TiNb2TaC4 (P2/m, no. 10), biaxial ε_∥ = -1.2%, (100) plane by DFT (PBE) → a-axis lattice constant 5.473 Å, unit-cell edge length b 3.105 Å, lattice parameter c 5.386 Å, density 8.883 g/cm3, avg. NN distance r_NN 2.201 Å, smallest first-neighbour distance of titanium 2.190 Å
HgZnSTe (P3m1) by DFT (PBEsol) → a-axis lattice constant 4.163 Å, lattice parameter c 7.059 Å, density 6.671 g/cm3, avg. NN distance r_NN 2.520 Å, smallest first-neighbour distance of tellurium 2.629 Å, longest Te bond length in the first coordination shell 2.753 Å
CaSc2Si2O8 (P-3c1, no. 165) by DFT (PBE) → a-axis lattice constant 5.370 Å, lattice parameter c 15.47 Å, density 2.701 g/cm3, avg. NN distance r_NN 1.746 Å, smallest first-neighbour distance of calcium 2.436 Å, longest Ca bond length in the first coordination shell 2.436 Å
In4AlP3As2 (R3m) by DFT (PBE) → a-axis lattice constant 4.213 Å, lattice parameter c 51.59 Å, density 4.579 g/cm3, avg. NN distance r_NN 2.539 Å, smallest first-neighbour distance of phosphorus 2.376 Å, longest P bond length in the first coordination shell 2.582 Å
ordered In0.125Ga0.875Se (P3m1, no. 156) by PBE+D3(BJ) → a-axis lattice constant 3.807 Å, lattice parameter c 31.93 Å, density 5.115 g/cm3, avg. NN distance r_NN 2.488 Å, smallest first-neighbour distance of selenium 2.485 Å, longest Se bond length in the first coordination shell 2.613 Å
NbW4 (Fmmm, no. 69), uniaxial [010] strain of -3% by DFT (PBEsol) → a-axis lattice constant 3.194 Å, unit-cell edge length b 4.351 Å, lattice parameter c 22.79 Å, density 17.37 g/cm3, avg. NN distance r_NN 2.699 Å, smallest first-neighbour distance of niobium 2.699 Å
Fe21Pb2Ge6 (Fm-3m, no. 225) by DFT (PBE) → a-axis lattice constant 11.74 Å
HfTaMoC3 (C2/c, no. 15), uniaxial [010] strain of -2% by DFT (PBE) → a-axis lattice constant 5.533 Å, unit-cell edge length b 9.332 Å, lattice parameter c 5.521 Å, density 12.13 g/cm3, avg. NN distance r_NN 2.209 Å, smallest first-neighbour distance of carbon 2.190 Å
ordered MoSe1.5Te0.5 (P3m1, no. 156), biaxial ε_∥ = -3%, (0001) plane by PBE+D3(BJ) → a-axis lattice constant 3.231 Å, lattice parameter c 13.13 Å, density 7.780 g/cm3, avg. NN distance r_NN 2.545 Å, smallest first-neighbour distance of tellurium 2.694 Å, longest Te bond length in the first coordination shell 2.694 Å
RuNiAl2 (P4/mmm, no. 123) by DFT (PBEsol) → a-axis lattice constant 2.971 Å, lattice parameter c 5.675 Å, density 7.084 g/cm3, avg. NN distance r_NN 2.534 Å, smallest first-neighbour distance of nickel 2.533 Å, longest Ni bond length in the first coordination shell 2.971 Å
B2NP (P-6m2, no. 187) by rVV10 → a-axis lattice constant 2.928 Å, lattice parameter c 6.852 Å, density 2.174 g/cm3, avg. NN distance r_NN 1.690 Å
Bi2Al4O9 (Pbam), -1% biaxial strain in the (001) plane by DFT (PBEsol) → a-axis lattice constant 7.614 Å, unit-cell edge length b 8.068 Å, lattice parameter c 5.741 Å, density 6.308 g/cm3, avg. NN distance r_NN 1.855 Å, smallest first-neighbour distance of oxygen 1.742 Å; vs experiment: Bi2Al4O9 (Pbam): a = 7.72, b = 8.108, c = 5.703 Å (rotating-crystal X-ray diffraction, on the paper's own axes); unstrained Bi2Al4O9 (Pbam): density 6220 kg/m³
V3Ni3As2 (C2, no. 5) by DFT (PBE) → a-axis lattice constant 13.06 Å, unit-cell edge length b 4.882 Å, lattice parameter c 9.187 Å, β angle of the conventional unit cell 134.3 degrees
ordered GaTe0.25Se0.25S0.5 (Fmm2, no. 42) by DFT (r2SCAN) → a-axis lattice constant 6.249 Å, unit-cell edge length b 10.94 Å, lattice parameter c 11.53 Å, density 4.631 g/cm3, avg. NN distance r_NN 2.531 Å, smallest first-neighbour distance of sulfur 2.305 Å
GdPt9Cd2 (P4/mbm, no. 127) by PBE+U → a-axis lattice constant 9.039 Å, lattice parameter c 5.328 Å
BaNiAl4O8 (Imm2, no. 44) by PBE+U → a-axis lattice constant 7.942 Å, unit-cell edge length b 8.977 Å, lattice parameter c 4.915 Å